Ca2Au [I4/mmm], on the lattice of Ca2Rh | TM (remark: doubtful) | electronic DOS in a window of about ±0.2 eV centered on the Fermi energy 0.731 states/eV per atom
ordered Mg<sub>0.5</sub>Zn<sub>0.5</sub>O [Cmmm] | r2SCAN | theoretical energy gap 2.58 eV [observed: Mg0.5Zn0.5O (alloy, P63mc): band gap = 4.5 eV (film)]
ZnBeTe<sub>2</sub> [Cm] | PBEsol | cell volume per atom 24.8 Å3/atom
D019 Co<sub>3</sub>W, uniaxial [0001] strain of -3% | HSEsol (remark: doubtful) | cell volume per atom 11.0 Å3/atom [observed: unstrained Co3W (P63/mmc): volume = 11.69 Å³/atom (diffraction)]
B7NP6 [I-4m2] | HSE06 | electron effective mass m* 0.34 m_0
Sr2AlO3H [I4mm], +3% biaxial strain in the (110) plane, other dimensions held | HISS+SOC | theoretical energy gap 5.93 eV
VS2 [R3m], -1.2% uniaxial strain along [1-100] | rVV10 | total magnetic moment per atom 0.29 μ_B/atom
Cs2Pb2Br3Cl3 [Cm] | SOGGA | hole effective mass (harmonic mean over directions) 0.666 m_0 | largest normal-mode wavenumber at the simulation cell's Brillouin-zone center 189.1 cm-1